Calculated properties

HfTa2NbC4 (space group I4/mmm), +2.25% biaxial strain in the (110) plane
functional: DFT (LDA)
calculated VBM–CBM gap: 0.00 eV

BaMgB8 (space group Pmn21)
functional: DFT-PBE
calculated VBM–CBM gap: 0.00 eV

cinnabar-type HgSe (space group P3$_2$21), -1% biaxial strain in the (0001) plane
functional: DFT (LDA)
calculated VBM–CBM gap: 0.52 eV
lab value: unstrained HgSe (F-43m): band gap = 0.0 eV (zero-gap material)

MoS$_2$Se$_2$W (space group Pm), +3% uniaxial strain along [100]
functional: DFT-PBE
calculated VBM–CBM gap: 0.73 eV
lab value: MoS2Se2W (alloy, P63/mmc): optical gap = 1.74 eV (nanostructure, UV-Vis absorbance)